[MACE-MPA-0 (machine-learned potential)] Pb4S3Te (space group Pm), neutral Te-on-S antisite (site 1 of 3), 32-atom cell, from the pure elements (remark: doubtful: it includes the strain energy of another functional's geometry): formation enthalpy = 0.37 eV
[r2SCAN+D3(BJ)] Ag3 Pd1 (space group P6₃/mmc), (101̄1) face, film thickness 10.1 Å: WF = 4.39 eV
[optB86b-vdW] Al2 Pd5 U1 (space group I4/mmm): density of states N(E) averaged over approximately EF ± 0.4 eV = 0.905 states/eV per atom, spin polarization around the Fermi energy = 72.67 %, maximum local spin moment = 2.046 Bohr magnetons
[hybrid DFT (HSE06)] Cu1 Lu1 O3 (space group Pnma), (100) face, film thickness 12.2 Å: conduction band minimum below the vacuum level = 5.21 eV
[PET-OMat-S (machine-learned potential)] Ga2 N3 Ti5 (space group R3̄m): single-crystal elastic constant C44 = 121.1 GPa, Hill-averaged Poisson ratio = 0.230
[rev-vdW-DF2] Cd1 Cl2 (space group R3̄m), atomically thin sheet, layer count 5: conduction band minimum below the vacuum level = 4.66 eV
[PBEsol+DMFT] Fe1 Ni1 Sn2 V2 (space group I4̄2d), (110) face, film thickness 6.1 Å: calculated E_gap = 0.00 eV
[optB86b-vdW] Si2 V3 (space group P4/mbm): density of states N(E) averaged over approximately EF ± 0.2 eV = 0.890 states/eV per atom
[DFT (r2SCAN)] Cu1 Mn1 Zr2 (space group P4/mmm), (110) face, film thickness 6.8 Å: WF = 4.03 eV
[HSEsol] tetragonal SrRuO₃ (space group I4/mcm): maximum local spin moment = 1.260 Bohr magnetons; vs expt.: SrRuO3 (Pnma): ordered moment = 1.4 μB (for Ru, neutron powder diffraction)
[DFT (r2SCAN)] Ca1 Mg2 O7 Ti2 (space group Imm2), neutral O-site vacancy (site 4 of 4), 24-atom supercell: calculated max. energy gap near EF = 2.687 eV, calculated E_LUMO − E_HOMO = 0.000 eV
[DFT (r2SCAN)] TiIn3 (space group I4/mmm), (100) surface, 4.2 Å film: E_surf = 1.04 J/m2
[hybrid DFT (HSE06)] ordered GaP₀.₇₅Sb₀.₂₅ (space group P3m1), neutral interstitial P, 32-atom supercell: calculated E_LUMO − E_HOMO = 0.000 eV
[DFT-PBEsol] Ge1 K1 Rb1 Zn1 (space group Amm2), neutral Zn-site vacancy, 32-atom supercell, elemental reference states: formation enthalpy = 1.25 eV
[hybrid DFT (HSE06)] In5 Mg1 O8 (space group F4̄3m) (remark: doubtful: it includes the strain energy of another functional's geometry): heat of formation = -1.72 eV per atom
[DFT-PBEsol] Mg4ZnCdO6 (space group C2): mean interatomic distance between zinc and its 6 nearest neighbouring atoms = 2.162 angstrom, mean interatomic distance between cadmium and its 6 nearest neighbouring atoms = 2.272 angstrom
[SOGGA11] In2Ga5GeP2As6 (space group P1), close pair (remark: doubtful: it includes the strain energy of another functional's geometry): pairwise interaction energy ΔE_int (positive = repulsive) = -0.114 eV
[vdW-DF3-opt1] Au2 La1 Mg1 Zn2 (space group P3̄m1), (112̄0) face, film thickness 8.9 Å: density of states N(E) averaged over approximately EF ± 0.2 eV = 0.584 states/eV per atom
[DFT-PBEsol] Mo5 W4 Zr1 (space group P4/mmm): single-crystal elastic constant C33 = 434.8 GPa, single-crystal elastic constant C44 = 102.7 GPa, Hill-averaged Poisson ratio = 0.304, longitudinal sound speed in the polycrystalline material = 5.555 km s⁻¹, transverse wave speed cT in a polycrystalline solid = 2.950 km s⁻¹, Debye characteristic temperature from elastic data = 389.8 K
[DFT (LDA)] Ag9 B1 S6 (space group P1), neutral Ag-site vacancy (site 9 of 9), 32-atom supercell, elemental reference states (remark: doubtful: it includes the strain energy of another functional's geometry): formation enthalpy = 0.59 eV
[DFT-PBEsol] PdNi5Se8 (space group I-4m2), neutral Se-on-Ni antisite (4-fold site), 28-atom cell: density of states N(E) averaged over approximately EF ± 0.4 eV = 0.540 states/eV per atom
[DFT (LDA)] Ag2 Al7 (space group P3̄1m), (112̄0) face, film thickness 10.2 Å (remark: doubtful: it includes the strain energy of another functional's geometry): E_surf = 1.07 J/m2
[DFT-PBEsol] As2 Sc6 Se3 Si1 (space group C2/m), neutral Se-site vacancy (site 1 of 2), 36-atom supercell, elemental reference states: formation enthalpy = 4.05 eV
[SevenNet-l3i5 (machine-learned potential)] Zr4TaNbSi4 (space group P4/m): heat of formation = -0.83 eV per atom
[hybrid DFT (HSE06)] Au3In4Sn2 (space group P-3m1), Al substituting for Sn, 1 in 8: density of states N(E) averaged over approximately EF ± 0.4 eV = 0.293 states/eV per atom
[hybrid DFT (HSE06)] Co1 Fe1 Ni2 (space group P3̄m1), (112̄0) face, film thickness 7.4 Å: calculated E_gap = 0.00 eV
[SevenNet-l3i5 (machine-learned potential)] Ag8 Mg1 Sn2 (space group C2/m), (110) face, film thickness 7.9 Å: E_surf = 0.76 J/m2
[DFT (r2SCAN)] beta-MoB2 (space group R-3m), Pd substituting for Mo, 25% Pd: density of states N(E) averaged over approximately EF ± 0.4 eV = 0.193 states/eV per atom
[hybrid DFT (HSE06)] Ge1 Se3 Ti1 (space group R3̄), atomically thin sheet, layer count 2: calculated min. direct gap = 0.910 eV, maximum local spin moment = 0.000 Bohr magnetons
[DFT (r2SCAN)] C2 In1 Nb4 Ni1 (space group P6̄m2), (112̄0) face, film thickness 7.8 Å: E_surf = 2.42 J/m2
[DFT (r2SCAN)] Ge1 P3 Te4 Y8 (space group R3̄m), neutral interstitial Y, 32-atom supercell: density of states N(E) averaged over approximately EF ± 0.4 eV = 0.403 states/eV per atom
[rVV10] S4 Se4 Sn3 Ta1 (space group Pm), atomically thin sheet, layer count 3: cleavage energy Ecl = 0.38 J/m2